First-principles data

* BaScSiF (P4/nmm): MN15 atomic volume 24.4 Å^3/atom
* Zn2SeTe (P-4m2): PBEsol atomic volume 25.0 Å^3/atom
* silver zinc indium selenide AgZn2InSe4 (I-42m): r2SCAN atomic volume 25.3 Å^3/atom
* Cs2H2TeSe (P1): rMS-RPBEl atomic volume 44.3 Å^3/atom
* K3RbLi2Bi2 intermetallic (Pm): r2SCAN atomic volume 38.5 Å^3/atom
* Ir3PtSn8 intermetallic (Pm-3m): r2SCAN atomic volume 21.7 Å^3/atom
* scandium indium gallium nitride ScInGa2N4 (I-4): GFN1-xTB (tight binding) atomic volume 11.8 Å^3/atom
* rubidium silicide RbSi (P3m1): r²SCAN+D3(BJ) atomic volume 36.2 Å^3/atom [experiment: RbSi (P-43n): volume = 34.66 Å³/atom (293 K, diffraction)]